Computed values

* TlGeSbBr6 in P312: HSE06 hybrid DFT calculated band gap E_g 2.78 eV
* TaRuPt4 in #216: HSE06 hybrid DFT calculated band gap E_g 0.00 eV
* matlockite-type CeOCl: PBEsol+SOC calculated band gap E_g 0.00 eV [experimental value: band gap 3.05 eV (optical)]
* CaNi2In2 in C2/m, (010) surface, 9.9 Å film: HSE12s calculated band gap E_g 0.00 eV